Calculated properties

Within OFR2, Ti₂TaMo₅ (space group P4₂/mmc) is found to have a calculated band gap of 0.00 eV.
Within PBEsol, Sr₂Au₃ZnGa₄ (space group P-4m2) is found to have a calculated band gap of 0.00 eV.
SnS₂O₈ (space group C2/m) (2 GPa) was studied in LDA, where its calculated band gap equals 2.75 eV.
Within PBEsol, CoB (space group P-6m2) is found to have a calculated band gap of 0.00 eV. In the lab, CoB (Pnma) shows a band gap of 0 eV (a metal, no gap).
MnCu₄ZnAlGa (space group P4/mmm) was studied in LDA, where its calculated band gap equals 0.00 eV.
Within HSE06, Sr₂ZrTaO₆ (space group Fm-3m) (-0.5% uniaxial strain parallel to [110]) is found to have a calculated band gap of 0.00 eV.
covellite CuS was studied in HSE12, where its calculated band gap equals 0.00 eV.
Within r2SCAN, Ti₃MoC₃N (space group R3m) (under biaxial strain of -0.75% in the (10-10) plane) is found to have a calculated band gap of 0.00 eV.
Ba₂BiTaO₆ (space group C2/m) was studied in AM05, where its calculated band gap equals 2.41 eV. Measurements on Ba2BiTaO6 (R-3) find a band gap of 3.2 eV (film, 40 nm, optical absorption).
Within rSCAN, fcc Xe (space group Fm-3m) is found to have a calculated band gap of 6.83 eV. In experiments on it, the band gap is 9.3 eV (fcc).
W5Si3 (space group I4/mcm) (at 6 GPa) was studied in OFR2, where its calculated band gap equals 0.00 eV. Experimentally, W5Si3 (I4/mcm) at ambient pressure has a band gap of 0 eV (a metal, no gap).
MnFeZn4 (space group Immm) was studied in HISS, where its calculated band gap equals 0.00 eV.
Ba2LuRuO6 (space group Fm-3m) (started as P-1) was studied in PBEsol+DMFT (remark: not the ground state), where its calculated band gap equals 1.08 eV.
Within PBEsol, PbPtO₃ (space group Cmcm) is found to have a calculated band gap of 0.24 eV.
PTeSe₃ (space group P2₁/m) (6 GPa) was studied in HSE06, where its calculated band gap equals 0.00 eV.
Within r2SCAN, Pt₂NiCu₉ (space group Cmmm) ((001) in-plane biaxial strain of +4.5%, no out-of-plane cell relaxation) is found to have a calculated band gap of 0.00 eV.
ZrOsCoGa (space group F-43m) was studied in SCAN, where its calculated band gap equals 0.00 eV.
Ta₂O₅ (space group Cmmm) (+1.8% shear deformation between [001] and [100]) was studied in HSE06, where its calculated band gap equals 3.68 eV. In experiments on unstrained Ta2O5 (phase not stated), the band gap is 3.85 eV (crystalline).
Within r2SCAN, Si₂CSn (space group Pmm2) is found to have a calculated band gap of 0.00 eV.
ordered ZrSiTe₀.₅Se₀.₂₅S₀.₂₅ (space group Aem2) was studied in PBEsol, where its calculated band gap equals 0.00 eV.
SrMgSb (space group I4/mmm) was studied in HSE06, where its calculated band gap equals 0.00 eV.
W₃Ru₄Ti (space group I4/mmm) (using the Nb₃Ru₄Ti cell parameters) was studied in HSE06, where its calculated band gap equals 0.00 eV.
TiO (space group P-62m) (+1.5% biaxial strain in the (0001) plane, other dimensions held) was studied in r2SCAN+rVV10, where its calculated band gap equals 0.00 eV.
Within TPSS, Fe₂P₂O₇ (space group C2/m) (remark: doubtful: this method may have relaxed the cell to another structure than the given one) is found to have a calculated band gap of 0.52 eV.